Calculated properties

crystal & symmetry & case & functional & result & expt. \\
\hline
CuAu-ordered CuAlSe2 & P-4m2 & -0.8% uniaxial strain along [110] & HSE06+D3 & unit-cell parameter a 3.880 angstrom; c 5.720 angstrom; mass density 4.792 g/cm3; nearest-neighbor distance averaged over all atoms 2.457 angstrom; shortest center-to-vertex distance in the Cu coordination polyhedron 2.457 angstrom; largest Cu–ligand distance in the first coordination shell 2.761 angstrom & unstrained CuAlSe2 (chalcopyrite, I-42d): density 4.7 g/cm³ \\
MgNiO2 (magnesium nickel oxide) & Pmmm, #47 & -3% strain applied along the [001] axis & HSE06 & unit-cell parameter a 2.980 angstrom; b-axis length 2.982 angstrom; c 4.051 angstrom; mass density 5.304 g/cm3; nearest-neighbor distance averaged over all atoms 2.025 angstrom; shortest center-to-vertex distance in the Mg coordination polyhedron 2.025 angstrom & - \\
Mg3BN3 & P63/mmc & at 8 GPa & HSE06 & unit-cell parameter a 3.449 angstrom; c 15.74 angstrom; mass density 2.574 g/cm3; nearest-neighbor distance averaged over all atoms 1.709 angstrom; shortest center-to-vertex distance in the Mg coordination polyhedron 1.991 angstrom; largest Mg–ligand distance in the first coordination shell 2.083 angstrom & Mg3BN3 (P63/mmc) at ambient pressure: a = 3.545, c = 16.035 Å (diffraction); Mg3BN3 (hexagonal, Mg3BN3(I), low-pressure phase, P63/mmc): density 2.4 g/cm³ (calculated from lattice parameters) \\
SrCa2O3 (strontium calcium oxide) & P-3m1, #164 & at 4 gigapascals & r2SCAN & unit-cell parameter a 3.443 angstrom; c 8.461 angstrom; mass density 4.125 g/cm3; nearest-neighbor distance averaged over all atoms 2.421 angstrom; shortest center-to-vertex distance in the O coordination polyhedron 2.404 angstrom; largest O–ligand distance in the first coordination shell 2.506 angstrom & - \\
Sr2HfO4 (strontium hafnium oxide) & Pbam, #55 & - & HSE06 & unit-cell parameter a 6.034 angstrom; b-axis length 10.27 angstrom; c 3.351 angstrom; mass density 6.680 g/cm3; nearest-neighbor distance averaged over all atoms 2.208 angstrom; mean Hf–neighbor distance (6 nearest neighbors) 2.128 angstrom & - \\
Li2CdI4 (lithium cadmium iodide) & P-42m, #111 & - & r2SCAN & unit-cell parameter a 6.449 angstrom; c 6.264 angstrom; mass density 4.040 g/cm3; nearest-neighbor distance averaged over all atoms 2.782 angstrom; shortest center-to-vertex distance in the I coordination polyhedron 2.775 angstrom; largest I–ligand distance in the first coordination shell 2.819 angstrom & - \\
CaAgPO4 & I-4 & - & r2SCAN & unit-cell parameter a 5.468 angstrom; c 7.736 angstrom; mass density 3.488 g/cm3; nearest-neighbor distance averaged over all atoms 1.761 angstrom & - \\
Cs2NaCaF6 (cesium sodium calcium fluoride) & Fm-3m, #225 & at 6 gigapascals & r2SCAN & unit-cell parameter a 8.655 angstrom; mass density 4.537 g/cm3; nearest-neighbor distance averaged over all atoms 2.335 angstrom; ⟨d_NN⟩ (Cs site, 12-fold coordination) 3.060 angstrom & - \\
Mg2Cd2HgTe5 (magnesium cadmium mercury telluride) & R3m, #160 & -2.4% equibiaxial strain in (0001) & HSE06 & unit-cell parameter a 4.508 angstrom; c 57.44 angstrom; mass density 5.480 g/cm3; nearest-neighbor distance averaged over all atoms 2.791 angstrom; shortest center-to-vertex distance in the Cd coordination polyhedron 2.803 angstrom; largest Cd–ligand distance in the first coordination shell 2.835 angstrom & - \\
Rb2KAu3Bi2 intermetallic & R-3m, #166 & at 2 gigapascals & HSE06 & unit-cell parameter a 6.319 angstrom; c 21.94 angstrom; mass density 8.004 g/cm3; nearest-neighbor distance averaged over all atoms 3.091 angstrom & - \\
AlB2N3 & Imm2 & at 4 GPa & r2SCAN & unit-cell parameter a 2.711 angstrom; b-axis length 8.144 angstrom; c 3.899 angstrom; mass density 3.496 g/cm3; nearest-neighbor distance averaged over all atoms 1.609 angstrom; shortest center-to-vertex distance in the B coordination polyhedron 1.566 angstrom & - \\
In4GaP3As2 & R3m, #160 & - & r2SCAN & unit-cell parameter a 4.170 angstrom; c 51.25 angstrom; mass density 4.982 g/cm3; nearest-neighbor distance averaged over all atoms 2.531 angstrom & - \\
GaAl5P6 (gallium aluminum phosphide) & P-4m2, #115 & at 3 gigapascals & r2SCAN & unit-cell parameter a 3.830 angstrom; c 16.22 angstrom; mass density 2.726 g/cm3; nearest-neighbor distance averaged over all atoms 2.343 angstrom; shortest center-to-vertex distance in the Al coordination polyhedron 2.341 angstrom; largest Al–ligand distance in the first coordination shell 2.345 angstrom & - \\
SrCo2As2 (strontium cobalt arsenide) & I4/mmm, #139 & - & r2SCAN & unit-cell parameter a 3.984 angstrom; c 11.40 angstrom; mass density 6.521 g/cm3; nearest-neighbor distance averaged over all atoms 2.502 angstrom & a = 3.947, c = 11.773 Å (ThCr2Si2-type body-centred tetragonal, diffraction) \\
ScHfRuCo intermetallic & F-43m, #216 & - & r2SCAN & unit-cell parameter a 6.335 angstrom; mass density 10.02 g/cm3; nearest-neighbor distance averaged over all atoms 2.743 angstrom & - \\
Ti2ZrVGe2 & P-4m2 & - & r2SCAN & unit-cell parameter a 3.723 angstrom; c 7.264 angstrom; mass density 6.318 g/cm3; nearest-neighbor distance averaged over all atoms 2.623 angstrom & - \\